Simulation summary

N12 predicts that tetragonal Nb$_{4}$TiMo$_{3}$ (P4/mmm, no. 123) has a near-Fermi-level density of states (DOS, window half-width ≈ 0.2 eV) of 1.042 states/eV per atom.
DFT (PBEsol) predicts that tetragonal BaZnGa$_{2}$Al (I-4m2, no. 119) (ε = +2% along [001], all other strain components zero) has a near-Fermi-level density of states (DOS, window half-width ≈ 0.2 eV) of 0.321 states/eV per atom, a strain energy of 2.456 meV atom⁻¹ and a uniaxial stress σ (positive in tension) of 1.780 GPa.
PBEsol+SOC predicts that rhombohedral CoPt (R-3m, no. 166) has a near-Fermi-level density of states (DOS, window half-width ≈ 0.2 eV) of 1.032 states/eV per atom, a largest local magnetic moment (spin contribution) of 1.811 μB and a highest atom-resolved orbital moment m$_{L}$ in absolute value of 0.095 μB. Measurements on CoPt (P4/mmm) find an ordered moment of 1.7 μB (powder, for Co, neutron diffraction).
r2SCAN meta-GGA predicts that hexagonal Zr$_{6}$PtSb$_{2}$ (P-62m, no. 189) ((11-20) plane strained biaxially by +1.2%) has a near-Fermi-level density of states (DOS, window half-width ≈ 0.2 eV) of 0.655 states/eV per atom, a strain energy of 4.061 meV atom⁻¹ and a direction-averaged in-plane stress σ$_{ip}$ (positive for tension) of 2.391 GPa.
r2SCAN meta-GGA gives SrGa3Al4 (P4/mmm) a near-Fermi-level density of states (DOS, window half-width ≈ 0.2 eV) of 0.206 states/eV per atom.
TPSS gives cubic TaCo (Pm-3m, no. 221) (remark: not the ground state) a near-Fermi-level density of states (DOS, window half-width ≈ 0.2 eV) of 0.443 states/eV per atom, a Fermi velocity averaged over the Fermi surface of 4.236 10⁵ m/s, a spin polarization near the Fermi level of 41.54 % and a largest local magnetic moment (spin contribution) of 1.551 μB.
DFT (PBEsol) predicts that isoferroplatinum (FePt$_{3}$) (+1.5% uniaxial strain parallel to [110]) (remark: not the ground state) has a near-Fermi-level density of states (DOS, window half-width ≈ 0.2 eV) of 1.165 states/eV per atom, a Fermi velocity averaged over the Fermi surface of 3.063 10⁵ m/s, a spin polarization near the Fermi level of -41.82 %, a largest local magnetic moment (spin contribution) of 3.276 μB, a strain energy of 2.576 meV atom⁻¹ and a uniaxial stress σ (positive in tension) of 3.708 GPa. Experiment gives unstrained FePt3 (Pm-3m) an ordered moment of 3.3 μB (for Fe, neutron diffraction).
DFT (PBEsol) gives Mo4WRu3 (I4/mmm) (on the lattice of Ta4WRu3) a near-Fermi-level density of states (DOS, window half-width ≈ 0.2 eV) of 1.437 states/eV per atom.
DFT-LDA gives 2H-tantalum(IV) selenide (P6$_{3}$/mmc, no. 194) (+1.6% uniaxial strain parallel to [1-100]) a near-Fermi-level density of states (DOS, window half-width ≈ 0.2 eV) of 0.844 states/eV per atom.
AM05 predicts that tetragonal Nb$_{2}$MoNi (P4/mmm, no. 123) has a near-Fermi-level density of states (DOS, window half-width ≈ 0.2 eV) of 0.980 states/eV per atom and a Fermi velocity averaged over the Fermi surface of 3.166 10⁵ m/s.
AM05 gives anti-CdCl2-type yttrium hypocarbide a near-Fermi-level density of states (DOS, window half-width ≈ 0.2 eV) of 0.929 states/eV per atom and a Fermi velocity averaged over the Fermi surface of 2.170 10⁵ m/s.
DFT (PBEsol) predicts that tetragonal Sc$_{3}$CoAu$_{2}$ (P4/mmm, no. 123) (lattice parameters set to Sc$_{3}$CoPd$_{2}$ values) has a near-Fermi-level density of states (DOS, window half-width ≈ 0.2 eV) of 0.758 states/eV per atom.
DFT-LDA gives tetragonal PtAl$_{4}$ (I4/mmm, no. 139) a near-Fermi-level density of states (DOS, window half-width ≈ 0.2 eV) of 0.340 states/eV per atom.
SCAN predicts that tetragonal Mg$_{4}$AgAl (I422, no. 97) has a near-Fermi-level density of states (DOS, window half-width ≈ 0.2 eV) of 0.350 states/eV per atom.
DFT (PBEsol) gives orthorhombic Au$_{3}$Ag$_{4}$ (Immm, no. 71) (+1.2% uniaxial strain parallel to [010]) a near-Fermi-level density of states (DOS, window half-width ≈ 0.2 eV) of 0.240 states/eV per atom, a strain energy of 0.474 meV atom⁻¹ and a uniaxial stress σ (positive in tension) of 0.782 GPa.
OFR2 predicts that cubic CaMgZnAl (F-43m, no. 216) (under an applied pressure of 1.5 GPa) has a near-Fermi-level density of states (DOS, window half-width ≈ 0.2 eV) of 0.288 states/eV per atom and a Fermi velocity averaged over the Fermi surface of 9.508 10⁵ m/s.